Calculated properties

Formula & Space group & Case & Method & Result & measured \\
\hline
Li$_2$O & Fm-3m & Cd substituting for Li, 2.5% Cd & PBEsol & computed widest band gap in the vicinity of the Fermi level 3.269 eV; computed electronic gap between occupied and empty levels 0.191 eV & undoped Li2O (Fm-3m): optical gap = 6.6 eV (optical absorption) \\
MgHg3S4 & P-43m & - & revTPSS & directionally averaged hole effective mass (harmonic mean) 0.210 m₀ & - \\